First-principles data

DFT (r2SCAN) predicts that Ra<sub>2</sub>ScAlO<sub>5</sub> (Imma, No. 74) has a formation energy of -3.26 eV/atom.
DFT (PBEsol) predicts that Sr2AlNbO6 (Fm-3m) has a formation energy of -3.10 eV/atom.
DFT (r2SCAN) predicts that InHf2TaO8 (C2/c) has a formation energy of -3.18 eV/atom.
DFT (r2SCAN) gives NdRhCuGe<sub>2</sub> (Cmme, No. 67) a formation energy of -0.76 eV/atom.
DFT (r2SCAN) predicts that PrRhGe<sub>3</sub> (I4mm, No. 107) has a formation energy of -0.74 eV/atom.
r2SCAN+U predicts that LiFeSnO4 (Imma) has a formation energy of -1.92 eV/atom.
r2SCAN+rVV10 gives Y<sub>2</sub>CuP<sub>2</sub>I (R3m, No. 160) a formation energy of -1.34 eV/atom.
DFT (r2SCAN) gives Rb<sub>3</sub>W<sub>2</sub>Co<sub>4</sub>As<sub>6</sub> (I4/mmm, No. 139) a formation energy of -0.32 eV/atom.
r2SCAN+rVV10 predicts that Li<sub>2</sub>PbZnO<sub>4</sub> (I-42m, No. 121) has a formation energy of -1.60 eV/atom.
r2SCAN+rVV10 predicts that Ac<sub>2</sub>O<sub>2</sub>Te (I4/mmm, No. 139) has a formation energy of -3.32 eV/atom.
DFT (PBEsol) predicts that ScNi3Os3P4 (P-6) has a formation energy of -0.63 eV/atom.
vdW-DF-cx gives TiSe<sub>3</sub> (titanium triselenide) (P2<sub>1</sub>/m, No. 11) a formation energy of -0.87 eV/atom.
r2SCAN+rVV10 predicts that LiBiO<sub>3</sub> (lithium bismuthate) (R-3, No. 148) has a formation energy of -1.35 eV/atom.
r2SCAN+D4 gives WSeS (P-3m1) a formation energy of -0.76 eV/atom.
DFT (r2SCAN) predicts that LaInO3 (Imma) has a formation energy of -2.77 eV/atom.
r2SCAN+rVV10 gives SrBrCl (Pnma, No. 62) a formation energy of -2.71 eV/atom.
DFT (r2SCAN) gives Li<sub>3</sub>CuSiS<sub>4</sub> (Pnma, No. 62) a formation energy of -1.10 eV/atom.
BEEF-vdW predicts that Sc<sub>4</sub>MgNi<sub>2</sub>Pd<sub>2</sub> (I4/mmm, No. 139) has a formation energy of -0.59 eV/atom.
r2SCAN+rVV10 predicts that inverse spinel magnesium orthostannate (Imma, No. 74) has a formation energy of -2.56 eV/atom.
DFT (PBEsol) gives Ca3PBrCl2 (P4/mmm) a formation energy of -1.98 eV/atom.
DFT (r2SCAN) gives ZrTa4C5 (I4/m) a formation energy of -0.76 eV/atom.
DFT (r2SCAN) gives Cs2GaF5 (I4mm) a formation energy of -3.00 eV/atom.
r2SCAN+rVV10 gives NbIO6 (P21/c) a formation energy of -1.38 eV/atom.
DFT (r2SCAN) predicts that Cs<sub>2</sub>CF<sub>6</sub> (P-4, No. 81) has a formation energy of -2.35 eV/atom.
DFT (r2SCAN) gives Ba2Rh5B4 (Fmmm) a formation energy of -0.54 eV/atom.
r2SCAN+rVV10 gives KCl<sub>3</sub> (potassium trichloride) (Pa-3, No. 205) a formation energy of -1.27 eV/atom.
DFT (r2SCAN) predicts that LaNb<sub>2</sub>N<sub>4</sub> (C2/m, No. 12) has a formation energy of -1.27 eV/atom.
DFT (r2SCAN) predicts that Cs<sub>3</sub>Gd(PO<sub>4</sub>)<sub>2</sub> (P2<sub>1</sub>, No. 4) has a formation energy of -2.76 eV/atom.
DFT (r2SCAN) predicts that β-tantalum oxynitride (P2<sub>1</sub>/c, No. 14) has a formation energy of -2.18 eV/atom.
DFT (r2SCAN) gives LiPd2H (P-3m1) a formation energy of -0.21 eV/atom.
DFT (r2SCAN) predicts that Ir<sub>3</sub>InB<sub>4</sub> (P6<sub>3</sub>/m, No. 176) has a formation energy of 0.00 eV/atom.
r2SCAN+rVV10 gives phoenicochroite (basic lead chromate) a formation energy of -1.70 eV/atom. Experiment gives it a formation enthalpy of -1172 kJ/mol (298.15 K, acid solution calorimetry).